Calculated properties

LaPd$_{2}$ in P4/nmm, tetragonal by DFT-r2SCAN => mean atomic volume 21.7 Å3/atom
gallium chloride in P$\bar{3}$1m, trigonal by r2SCAN+rVV10 => ρ$_{calc}$ 3.18 g/cm^3, ΔE vs. competing phases -259 meV per atom, cohesive energy 3.11 eV atom⁻¹ [measured: GaCl3 (phase not stated): density 2.47 g/cm³ (solid), cohesive energy 2.97 eV per atom (heats of formation)]
ordered AlSb$_{0.5}$As$_{0.5}$ in Pmm2, orthorhombic by r2SCAN+rVV10 => shear modulus 37 GPa, elastic modulus (E) 94 GPa
Li3LaAs2 in R-3m, (0001) surface by DFT-r2SCAN (remark: may be polar) => γ$_{surf}$ 0.66 J/m²
2H-gallium(III) antimonide by a fit to the RPA's screening (on r2SCAN's bands) => range-separation parameter of the model dielectric function 1.16 Å⁻¹
Sc$_{3}$C$_{2}$Br in P$\bar{3}$m1, trigonal by DFT-r2SCAN => shear modulus 70 GPa, elastic modulus (E) 172 GPa
NaZn5S5I in Pca21 by r2SCANh => heat of formation -1.07 eV atom⁻¹
Cu$_{2}$AuO$_{3}$ in P2/m, monoclinic by DFT-r2SCAN (remark: the magnetic order is undecided) => magnetic moment per atom 0.15 μB/atom
Y$_{3}$SbO$_{6}$ in C2/c, monoclinic by DFT-HSE06 => mean atomic volume 15.1 Å3/atom
NaCuTe in I4$_{1}$md, tetragonal by DFT-r2SCAN => shear modulus 13 GPa, elastic modulus (E) 35 GPa
zinc hexathiohypodiphosphate in P$\bar{1}$, triclinic by DFT-HSE06 => computed direct band gap 4.19 eV, ρ$_{calc}$ 2.66 g/cm^3, ΔE vs. competing phases 11 meV per atom [measured: Zn2P2S6 (monoclinic, C2/m): density 3.24 g/cm³ (calculated from lattice parameters, X-ray)]
ordered PbZr$_{0.75}$Ti$_{0.25}$O$_{3}$ in I4mm, tetragonal by DFT-HSE06 => computed band gap with SOC 3.01 eV, ρ$_{calc}$ 7.87 g/cm^3, ΔE vs. competing phases 48 meV per atom
LaAgSb2 in P4/nmm, (103) surface by r2SCAN+rVV10 => WF 4.04 eV
ordered RbMg$_{0.5}$Zn$_{0.5}$MnAs$_{2}$ in C222, orthorhombic, (010) slab by DFT-r2SCAN => γ$_{surf}$ 0.30 J/m²
AuI in Cmcm by HSE06+D3 => mean atomic volume 31.3 Å3/atom [measured: AuI (P42/ncm): volume 32.48 Å³/atom (diffraction)]
CaHfZr$_{2}$C$_{2}$N$_{2}$ in R3m, rhombohedral, (01$\bar{1}$8) slab by DFT-r2SCAN (remark: on the first side of (01−18), with the saddle 0.27 eV below the gas) => r2SCAN NH$_{3}$(g) dissociative chemisorption barrier 0.00 eV